DFT results

Cu₂ZnGeS₃Te in No. 8 / DFT (LDA) / cell volume per atom: 19.6 Å3/atom
GeO₂ in No. 5 / DFT-r2SCAN / cell volume per atom: 16.2 Å3/atom [measured: GeO2 (P42/mnm): volume = 9.26 Å³/atom (diffraction)]
Ru3Sb in P63/mmc / r2SCAN+D3(BJ)+SOC / cell volume per atom: 14.9 Å3/atom
Y₃Co₂Pd in No. 123 / DFT-HSE06 / cell volume per atom: 20.8 Å3/atom
TiN, (111)-plane biaxial strain: -1% / GFN1-xTB (tight binding) / cell volume per atom: 9.1 Å3/atom [measured: unstrained TiN (Fm-3m): volume = 9.49 Å³/atom (diffraction)]
TaWMo₄ in No. 65, (010)-plane biaxial strain: -3% / TM / cell volume per atom: 15.4 Å3/atom
YIr in No. 194 / MACE-MPA-0 (machine-learned potential) / cell volume per atom: 23.3 Å3/atom [measured: YIr (Pm-3m): volume = 19.65 Å³/atom (diffraction)]
ZrPt₇ in No. 225 / DFT-r2SCAN / cell volume per atom: 15.8 Å3/atom